First-principles data

Q: What does r2SCAN give for a neutral vacant Si site (Va_{Si}) (next to 3 Nb, 5 Si and 2 W) in orthorhombic WNbSi₄ in Cmmm, #65 (36-atom cell, μi = μi(pure element))?
A: The formation energy is 3.0 eV.

Experiment gives GaCaGe (P63/mmc) a = 4.225, c = 17.315 Å (diffraction).
Q: What does PBEsol give for hexagonal GaCaGe in P6₃/mmc, #194?
A: The lattice parameter along the a axis is 4.221 Å and the cell parameter along the c axis is 16.87 Å.

Q: What does HSE06@PBE give for the (001) face of tetragonal WSrO₄ (5.9 Å thick)?
A: The theoretical minimum direct band gap is 6.433 eV.

Task: estimate the PBEsol result for a neutral Ge-on-Si antisite in Ge3Si3N8 in P-6 (28-atom cell, from the pure elements).
Answer: formation energy 2.5 eV

As measured, InP (F-43m) has a band gap of 1.35 eV (sphalerite, at Γ).
Q: What does PBE+D3(BJ) give for InP?
A: The theoretical Eg is 0.5 eV.

Q: What does revPBE+D3(BJ) give for the (110) surface of SnSiO4 in C2221 (15.8 Å film)?
A: The electron affinity is 5.8 eV.

Task: estimate the PBE result for the (100) face of tetragonal FeLiAs in P4/nmm, #129 (7.6 Å thick).
Answer: nearest-neighbor distance averaged over all atoms 2.417 Å, z_max − z_min of the slab's atomic positions 5.871 Å and shortest nearest-neighbor distance 2.322 Å

Task: estimate the PBE0@PBE result for the (010) face of monoclinic HgP₄ in P2₁/c, #14 (7.8 Å thick).
Answer: theoretical minimum direct band gap 1.833 eV

Task: estimate the SCAN result for rhombohedral ordered SnS₁.₂₅Te₀.₇₅ in R3m, #160.
Answer: N(E) within ~0.4 eV of EF 0.193 states/eV per atom

Task: estimate the vdW-DF-cx result for VFePd3Ni3 in P-4m2.
Answer: N(E) within ~0.4 eV of EF 0.985 states/eV per atom, near-EF spin polarization -14.20 % and largest local magnetic moment (spin contribution) 3.055 μB

Q: What does MACE-MPA-0 (machine-learned potential) give for trigonal Sn₃CSi₁₂ in P3m1, #156?
A: The bulk modulus K is 68 GPa.

Task: estimate the PBE result for Ge replacing P (Ge_{P}) in tetragonal ZnSrPF in P4/nmm, #129 (substitution level 1/8) (remark: doubtful).
Answer: cell spin magnetic moment 0.333 μB and largest local magnetic moment (spin contribution) 0.050 μB

Q: What does BLYP give for tetragonal ordered Hf₀.₅Zr₀.₅O₂ in P4̄m2, #115?
A: The theoretical maximum bandgap in the neighbourhood of the Fermi energy is 4.379 eV and the theoretical energy of the lowest unoccupied state relative to the highest occupied state is 4.379 eV.

Q: What does PBE give for a neutral Li interstitial (Liᵢ) in orthorhombic ordered Cs₀.₅Rb₀.₅Cl₀.₇₅Br₀.₂₅ in Pmm2, #25 (biaxial ε∥ = +0.8% on (100) ≡ {110}_tet, 32 atoms/cell, μi from the pure elements) (remark: doubtful)?
A: The formation energy is 1.9 eV.

Q: What does PBEsol give for the (100) face of tetragonal GaMoAs in I4mm, #107 (6.6 Å thick)?
A: The theoretical Eg is 0.0 eV.

Q: What does PBE+D3(BJ) give for a sheet of Sb2Se2Te in R-3m (2 layers)?
A: The directional harmonic mean hole mass ⟨1/mh*⟩⁻¹ is 0.294 mₑ.

Q: What does PBEsol give for the (100) face of tetragonal ordered Sn₀.₅Ge₀.₅O₂ in P4̄2₁m, #113 (6.9 Å thick)?
A: The surface formation energy is 1.1 J/m2.

Task: estimate the PBE+D3(BJ) result for a neutral S antisite on the Ag site (S_{Ag}) in orthorhombic AgNa₃S₂ in Ibam, #72 (supercell size: 24 atoms).
Answer: cell spin magnetic moment 1 μB and largest local magnetic moment (spin contribution) 0.437 μB

Task: estimate the PBEsol result for the (0001) face of trigonal ZrCu₂P₂ in P3̄m1, #164 (6.1 Å thick).
Answer: workfunction 4.4 eV

In experiments on CuInO2 (R-3m), the volume is 13.60 Å³/atom (diffraction).
Q: What does LDA+U give for delafossite CuInO₂?
A: The V/N is 13 Å3/atom.

Task: estimate the vdW-DF2 result for As replacing Si (As_{Si}) in trigonal C₃Si in P3m1, #156 (substitution level 1/9) (remark: doubtful: it includes the strain energy of another functional's geometry).
Answer: ΔE_sub 5.0 eV

Task: estimate the r2SCAN result for the (112̄0) face of hexagonal FeSe in P6₃/mmc, #194 (7.4 Å thick).
Answer: N(E) within ~0.4 eV of EF 0.822 states/eV per atom, near-EF spin polarization -20.11 % and largest local magnetic moment (spin contribution) 3.009 μB

Q: What does PBE+D3(BJ) give for a two-dimensional (2D) nanosheet of monoclinic ZnPS₃ in C2/m, #12 (number of layers: 3)?
A: The electron effective mass m* is 0.24 mₑ.

Q: What does LAK give for O replacing As (O_{As}) (next to 2 Al, 2 Ga and 2 Sc) in tetragonal Al₂GaScAs₄ in I4/mmm, #139 (substitution level 1/16) (remark: doubtful: it includes the strain energy of another functional's geometry)?
A: The ΔE_sub is -4.3 eV.